DFT results

tetragonal cesium rubidium iodide CsRbI₂ (P4/mmm, no. 123) by PET-MAD-S 1.6+D3(BJ) (machine-learned potential) => energy of formation -1.96 eV per atom
tetragonal hafnium zirconium arsenide HfZr₂As₄ (I-42d, no. 122) by r²SCAN => density of states within about 0.4 eV of the Fermi level 0.194 states/eV per atom, highest zone-centre vibration of the computed cell 218.5 cm⁻¹, energy of mixing from Hf3As4 and Zr3As4 in the I-43d structure -0.554 meV/atom
rhombohedral La₂Rh₃Ni intermetallic (R-3m, no. 166) by HSE06 (remark: without LO-TO splitting) => top optical phonon 250 cm⁻¹
Sc2TeS (P63/mmc) by r²SCAN => lattice constant a 3.852 Å, lattice constant c 13.10 Å, density 4.925 g/cm³, mean distance to the nearest neighbour 2.681 Å, shortest distance from Sc to its first shell of neighbours 2.588 Å, longest distance from Sc to its first shell of neighbours 2.588 Å
hexagonal GaCaAsO (P6₃mc, no. 186) by MS-PBEl => hole mass (harmonic mean over directions) 0.207 m_e
ScVB4 (P6/mmm) by PET-MAD-S 1.6 (machine-learned potential) => volume 8.8 Å³ per atom
TiSb2 (I4/mmm) by PET-OMat-S (machine-learned potential) => volume 21.6 Å³ per atom [measured: TiSb2 (I4/mcm): volume = 21.42 Å³/atom (293 K, diffraction)]
tetragonal Al₄Ba₂Si₃Ge (P-4m2, no. 115) by PBEsol => energy of formation -0.32 eV per atom